FrMnSb (P4/nmm) / DFT (PBEsol) / atomic volume 33.0 Å^3/atom
Pb3CdSeTe3 (Cm), +3% biaxial strain in the (001) plane / GFN1-xTB (tight binding) / atomic volume 29.4 Å^3/atom
NbSn3Se6Te2 (P3m1) / r2SCAN+D3(BJ) / atomic volume 25.7 Å^3/atom
Ir2Rh4Al3Ga3 (Pmmm), +0.8% uniaxial strain along [100] / r2SCAN meta-GGA / atomic volume 13.5 Å^3/atom
Ag4In3Sn3 (P2/c) / r2SCAN meta-GGA / atomic volume 23.8 Å^3/atom
SiSb4Se7 (P-3m1) / DFT-LDA / atomic volume 24.2 Å^3/atom
SrMnO3 (strontium manganite) (R-3c) / HSE06 hybrid DFT (remark: not the ground state) / atomic volume 10.9 Å^3/atom; vs expt.: SrMnO3 (P63/mmc): volume = 11.64 Å³/atom (diffraction)
C2GeSi (R3m), -2% biaxial strain in the (0001) plane / rev-vdW-DF2 / atomic volume 11.7 Å^3/atom
BaCaMnCoO5 (I4/mmm), -1% uniaxial strain along [001] / MACE-MPA-0 (machine-learned potential) / atomic volume 13.1 Å^3/atom
Pt2NiAl3 (P-4m2), at 12 GPa / WC / atomic volume 15.5 Å^3/atom
GeSn6C (Amm2) / DFT-LDA / atomic volume 27.0 Å^3/atom
CoNi2Ge (P4/mmm) / MS-B86bl / atomic volume 11.0 Å^3/atom
SrHfSe3 (strontium hafnium selenide) (Amm2) / DFT (PBEsol) / atomic volume 27.8 Å^3/atom
Ta6W (R-3) / PET-OMAD-S (machine-learned potential) / atomic volume 17.3 Å^3/atom
Ba2Ni3P3 (Immm) / MACE-MPA-0 (machine-learned potential) / atomic volume 20.9 Å^3/atom
HfTaV2O6 (R3) / CHGNet 0.3.0 (machine-learned potential) / atomic volume 12.0 Å^3/atom
TaCo6Al5 (Cmmm) / DFT (PBEsol) / atomic volume 11.8 Å^3/atom
C10H18Br2N4S2Sn (P-1), at 0.5 GPa / rVV10 / atomic volume 10.8 Å^3/atom; vs expt.: C10H18Br2N4S2Sn (P-1) at ambient pressure: volume = 11.75 Å³/atom (293 K, diffraction)
GaB4As3P2 (R3m) / GFN1-xTB (tight binding) / atomic volume 14.5 Å^3/atom
MgAl2O4 (R3m), -2.4% uniaxial strain along [11-20] / PET-OMat-S (machine-learned potential) / atomic volume 9.6 Å^3/atom; vs expt.: unstrained MgAl2O4 (Fd-3m): volume = 9.87 Å³/atom (diffraction)
Mg2SnTe4 (I-42m) / HSE06 hybrid DFT / atomic volume 36.5 Å^3/atom
Hf3PtSe8 (P1), -1% biaxial strain in the (001) plane / r2SCAN+D3(BJ) / atomic volume 24.0 Å^3/atom
MgAu2Ga (Fm-3m) / revTPSS / atomic volume 16.7 Å^3/atom; vs expt.: MgAu2Ga (P63/mmc): volume = 17.91 Å³/atom (297 K, diffraction)
PbHfS3 (R3c) / HSE06 hybrid DFT / atomic volume 23.8 Å^3/atom; vs expt.: PbHfS3 (Pnma): volume = 23.40 Å³/atom (diffraction)
Bi8Te3 (R-3m), at 6 GPa / r2SCAN meta-GGA / atomic volume 31.7 Å^3/atom
Zn4Cu3 (I4/mmm) / PET-MAD-S 1.6 (machine-learned potential) / atomic volume 12.7 Å^3/atom
Ca2AlNS2 (Cmc2_1) / HSE06 hybrid DFT / atomic volume 21.3 Å^3/atom
Na2LaYTe4 (P2/m) / DFT (PBEsol) / atomic volume 32.1 Å^3/atom
GaAl3AsSb3 (P3m1), -1% biaxial strain in the (10-10) plane / DFT (PBEsol) / atomic volume 27.3 Å^3/atom
C5H10CdN4O4S2 (P2_12_12_1), at 4 GPa / rVV10 / atomic volume 9.7 Å^3/atom
Cu3Au-type TiPt3 / HSE06 hybrid DFT / atomic volume 14.9 Å^3/atom; vs expt.: volume = 14.80 Å³/atom (diffraction)
MgMoN2 (P6_3/mmc) / PET-OMat-S (machine-learned potential) / atomic volume 9.8 Å^3/atom; vs expt.: volume = 9.68 Å³/atom (298 K, diffraction)